Calculated properties

We ran r²SCAN on Ca2RuO4 (space group P21/c) and found that its maximum atomic magnetic moment μ_max is 1.12 μB, its spontaneous magnetization is 0.27 T, its absolute value of the spin polarization at EF is 100 % and its energy advantage of parallel spin alignment over the best alternative arrangement is 6 meV per magnetic atom. When Ca2RuO4 (Pbca) is measured, the ordered moment is 1.3 μB (for Ru, by neutron diffraction, on a powder).
We ran r²SCAN on SrReO4 (space group Cmcm) (remark: the magnetic order is undecided) and found that its maximum atomic magnetic moment μ_max is 0.08 μB, its spontaneous magnetization is 0.03 T, its absolute value of the spin polarization at EF is 6 % and its energy advantage of parallel spin alignment over the best alternative arrangement is 1 meV per magnetic atom.
When CoNiB (space group P4/mbm, tetragonal) is calculated with r²SCAN, the maximum atomic magnetic moment μ_max is 1.41 μB, the spontaneous magnetization is 0.00 T, the absolute value of the spin polarization at EF is 0.00 % and the energy advantage of parallel spin alignment over the best alternative arrangement is -12 meV per magnetic atom.
We ran r²SCAN on Mn2Co2NiSb2 (space group Pmn21, orthorhombic) and found that its maximum atomic magnetic moment μ_max is 3.83 μB, its spontaneous magnetization is 1.12 T, its absolute value of the spin polarization at EF is 93 % and its energy advantage of parallel spin alignment over the best alternative arrangement is 23 meV per magnetic atom.